Simulation summary

hafnium zirconium sulfide HfZrS4 (P4/nbm, No. 125) / GGA-PBEsol / calculated band gap 0.71 eV
CaZn2As2 (P-3m1) / GGA-PBE / calculated band gap 0.37 eV
WSSe (P-3m1, No. 164) / WC / calculated band gap 0.67 eV; vs observed: WSSe (P3m1): optical gap 1.84 eV (film, 1 layer, photoluminescence band centre)
rock-salt cesium fluoride (Fm-3m, No. 225), under an applied pressure of 3 GPa / WC / calculated band gap 5.58 eV; vs observed: CsF (Fm-3m) at ambient pressure: band gap 10.0 eV
Hf2P (P-62m), -1.5% biaxial strain in the (0001) plane / r²SCAN / calculated band gap 0.00 eV
Ni-In-Bi compound Ni2In2Bi (P3m1, No. 156) / r²SCAN / calculated band gap 0.00 eV
NiGaZn2 (P4/mmm), +0.5% biaxial strain in the (001) plane / GGA-PBEsol / calculated band gap 0.00 eV
cuprite (dicopper oxide) / GLLB-SC / calculated band gap 1.09 eV; vs observed: band gap 2.06 eV (cuprite)
Mg3ZnTe4 (Cmmm), +3% uniaxial strain along [001], other dimensions held / GGA-PBEsol / calculated band gap 0.20 eV
Sn3Si5 (Pm) / HSE / calculated band gap 0.64 eV
H2TeO4 (metatelluric acid) (P2_12_12_1, No. 19), ε_biax = -2.25% in the (001) plane, all other strains zero / PBE0@PBE / calculated band gap 4.29 eV
strontium silver silicide SrAg2Si2 (I4/mmm, No. 139) / GGA-PBEsol / calculated band gap 0.00 eV